Computed values

With r2SCAN, we obtain for Al$_{2}$As$_{2}$InP (#44) (2 GPa) a volume of 23.1 Å³/atom.
With PBEsol, we obtain for AsIn$_{6}$Sb$_{5}$ (#25) a shear modulus (Hill average) of 20.81 GPa, a Young's modulus (Hill average) of 54.01 GPa, a Poisson's ratio (Hill average) of 0.297, a Vickers hardness (empirical estimate) of 3.143 GPa, a longitudinal speed of sound in a polycrystal of 3.570 km/s and a transverse speed of sound in a polycrystal of 1.916 km/s.
With PBEsol, we obtain for MgZnCd5Te7 (Cm) a volume of 33.1 Å³/atom.
With QSGW, we obtain for MgSiO$_{3}$ (magnesium metasilicate) (#11) a theoretical band gap of 9.36 eV. Experiment gives MgSiO3 (enstatite, Pbca) a band gap of 8.8 eV (300 K, normal-incidence specular reflectance).
With PBEsol, we obtain for AgSe$_{2}$Y (#156) (remark: doubtful: two programs disagree under PBEsol) a birefringence (extraordinary less ordinary index) of -0.092.
With LDA+SOC, we obtain for white tin (tin) (-1% uniaxial deformation along [001]) a volume of 26.0 Å³/atom. Experiment gives unstrained Sn (I41/amd) a volume of 27.06 Å³/atom (298 K, diffraction).
Calculations on CdMgO$_{3}$Zn (#160) with r2SCAN+rVV10 yield a theoretical band gap of 0.99 eV.
Calculations on CuNb$_{4}$Sn (#97) (constrained to the Nb$_{4}$CuGa lattice) with SCAN+rVV10 yield a theoretical band gap of 0.00 eV.
With HSE12s, we obtain for AlMgNi$_{2}$ (#123) (remark: without LO-TO splitting) a top optical phonon of 322 cm-1.
Calculations on L12 NiPt$_{3}$ (#221) with MEAM (force field) yield a volume of 14.1 Å³/atom.
Calculations on GaO$_{3}$Sc (#155) with PBEsol yield a shear modulus (Hill average) of 83.97 GPa, a Young's modulus (Hill average) of 221.1 GPa, an elastic constant C11 of 338.6 GPa, an elastic constant C12 of 162.0 GPa and an elastic constant C13 of 131.8 GPa.
With r2SCAN+D3(BJ), we obtain for PtS$_{6}$SnTi (#156) a lowest optical phonon at the zone centre (negative if imaginary) of 23.37 cm⁻¹.
Calculations on ordered Hg$_{0.75}$Zn$_{0.25}$Te (#38) with r2SCAN yield a theoretical band gap of 0.00 eV.
Calculations on Cl$_{6}$HgNb$_{2}$ (#12) with HSE06+D3(BJ) (remark: without LO-TO splitting) yield a top optical phonon of 393 cm-1.
Calculations on LaSc$_{2}$Si$_{3}$ (#123) with PET-OMat-S (machine-learned potential) (remark: doubtful: the cell is unstable against strain in DFT) yield an elastic constant C11 of 60.97 GPa, an elastic constant C12 of 122.9 GPa, an elastic constant C13 of 55.08 GPa, an elastic constant C33 of 107.5 GPa and an elastic constant C44 of 12.59 GPa.
With LDA, we obtain for NbSe$_{6}$Ta$_{2}$W (#146) (remark: doubtful: it includes the strain energy of another functional's geometry) an energy of formation of -0.53 eV/atom.